1. orthorhombic CaPb₂Cl₆ [Immm]: r2SCAN+rVV10 static dielectric constant 19
2. monoclinic ScAlSe₃ [C2/m]: r²SCAN static dielectric constant 14
3. orthorhombic Sm₄O₄Se₃ [Amm2]: r²SCAN static dielectric constant 22
4. cubic Cs₆HTe₂F [Fm3̄m]: r2SCAN+rVV10 static dielectric constant 10
5. hexagonal Ca₁₀V₆O₂₅ [P6̄]: r²SCAN static dielectric constant 10
6. SbAsO4 [Pnma]: HSE static dielectric constant 14
7. orthorhombic lithium orthotitanate (Li₄TiO₄) [Cmcm]: r²SCAN static dielectric constant 8
8. rhombohedral CaNiO₃ [R3̄]: r²SCAN static dielectric constant 12
9. orthorhombic potassium dichloroargentate (KAgCl₂) [Pmn2₁]: r²SCAN static dielectric constant 7
10. rhombohedral Be₂AlF₇ [R3̄]: r2SCAN+rVV10 static dielectric constant 3
11. monoclinic Ba₂LaBiO₆ [C2/m]: HSE static dielectric constant 25
12. triclinic Na₂Ba₂UO₂S₄ [P1̄]: r2SCAN+rVV10 static dielectric constant 13
13. huttonite (thorium silicate): r²SCAN static dielectric constant 18
14. SnS2 [Fd-3m]: r2SCAN+rVV10 static dielectric constant 12; vs expt.: SnS2 (P-3m1): static permittivity = 6.2 (along c, infrared reflectivity)
15. tetragonal Sr₂ScAsS₂ [I4/mmm]: r²SCAN static dielectric constant 51
16. Na3AgBr4 [Pm-3m]: r2SCAN+rVV10 static dielectric constant 8
17. orthorhombic BiSbSe₂S [Pnma]: r2SCAN+rVV10 static dielectric constant 65
18. geikielite (MgTiO3) [R-3]: r²SCAN static dielectric constant 18; vs expt.: static permittivity = 16 (microwave circulator material)
19. NaAlF4 [Pnc2]: r²SCAN static dielectric constant 6
20. tetragonal bismuth phosphate (BiPO₄) [I4₁/amd]: r²SCAN static dielectric constant 25
21. orthorhombic BiCd₂O₂(AsO₄) [Cmc2₁]: r²SCAN static dielectric constant 15
22. rhombohedral magnesium orthotellurate (Mg₃TeO₆) [R3]: r²SCAN static dielectric constant 9
23. tetragonal NaCaN [P4/nmm]: r²SCAN static dielectric constant 65
24. CaFe2O4-type strontium yttrium oxide: r²SCAN static dielectric constant 19; vs expt.: static permittivity = 15.4 (polycrystal, microwave measurement at 11 GHz)
25. orthorhombic K₂AgAs [Cmcm]: r2SCAN+rVV10 static dielectric constant 10
26. orthorhombic lutetium tungstate: r²SCAN static dielectric constant 6
27. hexagonal CsMgSb [P6₃/mmc]: r2SCAN+rVV10 static dielectric constant 10
28. monoclinic scandium vanadate (ScVO₄) [P2/c]: r2SCAN+rVV10 static dielectric constant 36
29. tetragonal LiCuF₄ [I4/mcm]: r2SCAN+rVV10 static dielectric constant 12
30. rhombohedral lithium hexafluorobismuthate (LiBiF₆) [R3̄]: r²SCAN static dielectric constant 6
31. tetragonal CsBiTi₂O₆ [P4/mmm]: r2SCAN+rVV10 static dielectric constant 18
32. orthorhombic HfGeTe₄ [Cmc2₁]: r2SCAN+rVV10 static dielectric constant 16